With revPBE, we obtain for WMoN2 (space group P3m1) (remark: doubtful) a mean Fermi velocity of 3.491 10⁵ m/s. With DFT-PBE, we obtain for monoclinic CoPdGe2 (space group P2_1) (remark: doubtful: it includes the strain energy of another functional's geometry) a formation energy of -0.15 eV per atom. With HSE06@PBE, we obtain for monoclinic In2GeSiO7 (space group Cm) (-3% uniaxial strain parallel to [100]) a computed band gap of 4.27 eV. Calculations on a 2D slab of BiAsSe2Te with DFT-PBE (remark: doubtful) yield an electron affinity of 4.72 eV. With DFT-PBE, we obtain for rhombohedral Al4HfZrC5 (space group R3m) (ε_biax = -1.6% in the (0001) plane) a lattice constant a of 3.287 Å, a lattice constant c of 41.34 Å, a density of 5.635 g/cm³, a mean distance to the nearest neighbour of 2.073 Å, a shortest distance from Al to its first shell of neighbours of 1.927 Å and a longest distance from Al to its first shell of neighbours of 2.213 Å. Calculations on tetragonal LiCuIn2Se4 (space group I-4) with DFT (LDA) yield a lowest optical phonon at the zone centre (negative if imaginary) of 53.77 cm⁻¹. Calculations on monoclinic Hf2NbTi3C6 (space group C2/m) with MACE-MPA-0 (machine-learned potential) yield a shear modulus (Hill average) of 189.7 GPa, a Young's modulus (Hill average) of 458.4 GPa, a Poisson's ratio (Hill average) of 0.208, a longitudinal speed of sound in a polycrystal of 7.921 km/s, a transverse speed of sound in a polycrystal of 4.809 km/s and an elastic Debye temperature of 706.5 K. Measurements on unstrained NbSe2 (R3m) find a volume of 21.62 Å³/atom (diffraction). With GFN1-xTB (tight binding), we obtain for 3R-niobium(IV) selenide (space group R3m) (ε_biax = -4.5% in the (0001) plane) a volume of 16.5 Å³ per atom. With DFT-PBE, we obtain for triclinic Y2Ga2AlInN6 (space group P1) (ε_biax = +0.8% in the (001) plane) a lattice constant a of 6.098 Å, a lattice constant b of 8.114 Å, a lattice constant c of 8.022 Å, a density of 5.296 g/cm³, a mean distance to the nearest neighbour of 2.017 Å and a shortest distance from Ga to its first shell of neighbours of 1.937 Å. Calculations on CsCl-type CsAu (space group Pm-3m) (+2% uniaxial strain along [110], other dimensions held) with DFT-PBE (remark: without LO-TO splitting) yield a highest zone-center phonon of 47 cm⁻¹. Calculations on orthorhombic CsRbPdIBr5 (space group Imm2) (under +3% shear between [010] and [100]) with DFT-PBEsol yield an energy relative to the unstrained cell of 0.614 meV/atom and a shear stress of 0.199 GPa. With Tersoff (force field), we obtain for Ge13Si (space group R3m) (+1.5% biaxial strain in the (10-10) plane) an energy relative to the unstrained cell of 5.417 meV/atom and a mean in-plane stress, positive in tension of 2.515 GPa.